cubic Li-Sc-Au-In compound LiScAuIn [F-43m, No. 216] / MS2 / atomic volume: 17.8 Å³ per atom
layered LiO₂Rh [R-3m, No. 166] / PBEsol / atomic volume: 9.3 Å³ per atom
zincblende SeZn, -2% biaxial strain in the (110) plane / PET-MAD-S 1.6 (machine-learned potential) / atomic volume: 22.1 Å³ per atom [experiment: unstrained SeZn (F-43m): volume = 22.55 Å³/atom (diffraction)]
hexagonal BBaO₃PSr₂ [P6₃mc, No. 186] / MACE-MPA-0 (machine-learned potential) / atomic volume: 20.0 Å³ per atom
orthorhombic ordered ZnSe₀.₅Te₀.₅ [Pmn2₁, No. 31] / Stillinger-Weber (force field) / atomic volume: 25.6 Å³ per atom
cubic MgInGa₄S₈ (magnesium indium gallium sulfide) [F-43m, No. 216], -1% uniaxial strain along [111] / CHGNet 0.3.0 (machine-learned potential) / atomic volume: 20.6 Å³ per atom
TiAg2In [Fm-3m] / PET-OMAD-S (machine-learned potential) / atomic volume: 17.5 Å³ per atom
tetragonal Nb-V-Sn compound NbV₅Sn₂ [P-4m2, No. 115] / PET-OMat-S (machine-learned potential) / atomic volume: 16.0 Å³ per atom
rhombohedral PSi [R-3m, No. 166] / PBEsol+D3(BJ) / atomic volume: 18.7 Å³ per atom [experiment: PSi (Cmc21): volume = 20.64 Å³/atom (293 K, diffraction)]
elpasolite AgBiCl₆Cs₂ / SevenNet-0+D3(BJ) (machine-learned potential) / atomic volume: 31.6 Å³ per atom [experiment: volume = 31.43 Å³/atom (293 K, diffraction)]
monoclinic BBaLiO₃ [C2/m, No. 12] / SevenNet-0 (machine-learned potential) / atomic volume: 12.8 Å³ per atom [experiment: BBaLiO3 (P21/c): volume = 12.03 Å³/atom (diffraction)]
monoclinic CNbS₂Ta [C2/m, No. 12] / r2SCAN+D3(BJ) / atomic volume: 15.8 Å³ per atom